Computed values

Compound, Space group, Case, experiment, Method, Remark, Result
cubic Al3GaN4, #215, -, -, r²SCAN, -, "volumetric mass density 4.027 g cm⁻³; mean NN distance 1.899 Å; a-axis lattice constant 4.401 Å; ⟨d_NN⟩ (N site, 4-fold coordination) 1.906 Å"
cubic IrTiGe, #216, -, -, HSE06, -, density of states within about 0.4 eV of the Fermi energy 0.945 states/eV per atom
Sr2TaNO3, Cmcm, -, -, r2SCAN+rVV10, -, formation enthalpy -2.85 eV atom⁻¹
orthorhombic SiGe, #69, P = 2 GPa, -, Tersoff (force field), doubtful: it relaxed to a cell whose proportions differ from the given one's by over 8%, lowest q = 0 optical phonon frequency ν_opt (minus sign if imaginary) 199.8 cm⁻¹
MgCu2GeSe4, I-42m, +1.5% uniaxial strain along [001], -, GGA-PBEsol, -, lowest q = 0 optical phonon frequency ν_opt (minus sign if imaginary) 53.79 cm⁻¹
D022 Ni3Ta, #139, -, -, MACE-MPA-0 (machine-learned potential), -, formation enthalpy -0.36 eV atom⁻¹
tetragonal ZnCu2Sr2O2S2, #139, -, -, MACE-MPA-0 (machine-learned potential), -, formation enthalpy -1.50 eV atom⁻¹
cubic SnPtZn, #216, -, -, LDA, -, formation enthalpy -0.47 eV atom⁻¹
V2MoCr, Fm-3m, -, -, HSEsol, -, density of states within about 0.2 eV of the Fermi energy 0.632 states/eV per atom; average v_F 6.731 10⁵ m/s
orthorhombic CsPbBr3, Pnma, -2.4% uniaxial strain along [100], -, GGA-PBEsol, -, ΔE vs. the undeformed cell 0.860 meV atom⁻¹; uniaxial stress (tension positive) -0.320 GPa
orthorhombic Hg2Cd2SSeTe2, #35, -, -, GGA-PBEsol, -, bulk elastic modulus 48 GPa
K2AgSb, Cmcm, "-2.25% uniaxial strain along [100], other dimensions held", -, GGA-PBEsol, without LO-TO splitting, highest phonon wavenumber at q = 0 (without LO–TO splitting) 198 cm⁻¹
trigonal Al10MoNb, #149, -, -, GGA-PBEsol, -, volume 15.6 Å^3/atom
hexagonal SnGe, #187, uniaxially strained by +1.5% along [0001], -, LDA (VWN), -, calculated electronic band gap 0.00 eV
KGaO2, P63/mmc, -, -, GGA-PBEsol, -, static dielectric constant 11.8
GeSn5C2, Pmm2, -, -, GGA-PBEsol, -, volume 22.4 Å^3/atom
tetragonal Ga2AlCo2Ir, #107, -, -, LDA, doubtful: it includes the strain energy of another functional's geometry, mixing energy relative to IrCo2Al3 and IrCo2Ga3 in the P4/mmm structure 1.804 meV atom⁻¹
orthorhombic Pb2SeTe, #25, -, -, r²SCAN, -, volume 32.8 Å^3/atom
Sc4NS3, Cmmm, -, -, TM, -, calculated electronic band gap 0.00 eV
orthorhombic Zn3Cd2S3Se2, #44, (010) plane strained biaxially by +2%, -, MACE-MPA-0+D3(BJ) (machine-learned potential), -, ΔE vs. the undeformed cell 6.199 meV atom⁻¹; mean in-plane stress σ_∥ (positive = tensile) 2.143 GPa
tetragonal WNbVC3, #107, uniaxially strained by +1.5% along [100], -, r²SCAN, -, lattice parameter c 13.03 Å; volumetric mass density 9.705 g cm⁻³; mean NN distance 2.096 Å; minimum distance from Nb to its nearest neighbors 2.103 Å; distance from Nb to its farthest first-shell neighbor 2.304 Å; average lateral strain -0.403 %
hexagonal PdCaAs, #187, -, -, rMS-RPBEl, -, formation enthalpy -0.96 eV atom⁻¹
tetragonal Si3GeSn2, #119, -, -, r2SCAN+SOC, doubtful: it includes the strain energy of another functional's geometry, formation enthalpy 0.15 eV atom⁻¹
orthorhombic NiB (nickel monoboride), #63, -, formation enthalpy -46 kJ/mol (quoted from thermochemical reference data), TPSS, -, formation enthalpy -0.27 eV atom⁻¹
MoP4, C2/c, -, -, WC, -, density of states within about 0.2 eV of the Fermi energy 0.087 states/eV per atom
rhombohedral RhNaSe2, #166, -, -, PET-MAD-S 1.6 (machine-learned potential), -, bulk elastic modulus 57 GPa
Ba3Y4O9, R-3, on the lattice of Ba3In4O9, -, r²SCAN, without LO-TO splitting, highest phonon wavenumber at q = 0 (without LO–TO splitting) 786 cm⁻¹
orthorhombic CdSc2, #63, with the lattice vectors of Sc2Zn, -, HSE06, -, density of states within about 0.2 eV of the Fermi energy 0.737 states/eV per atom
trigonal SnTiS2Te2, #156, -, -, HSE06+D3(BJ), -, volume 23.4 Å^3/atom
monoclinic CdAg2SiSTe3, #8, -, -, rev-vdW-DF2, -, Voigt–Reuss–Hill shear modulus 11.96 GPa; E_VRH 32.48 GPa; isotropic Poisson ratio (VRH) 0.358; aggregate compressional wave velocity V_P 3.166 km s⁻¹; S-wave velocity of the polycrystalline material 1.488 km s⁻¹
tetragonal W2C (tungsten semicarbide), #140, -, -, HSE12s, -, density of states within about 0.2 eV of the Fermi energy 0.363 states/eV per atom
trigonal Sn2Sr, #164, -, -, PET-MAD-S 1.6 (machine-learned potential), -, lowest q = 0 optical phonon frequency ν_opt (minus sign if imaginary) 98.40 cm⁻¹